How well do first-principles methods describe C4H6FO6Tb (C2/m)?

### Volume
| source | value | notes |
|---|---|---|
| r²SCAN+rVV10 | 9.44 Å³/atom | calculated |
| measured | 10.01 Å³/atom | 293 K, diffraction |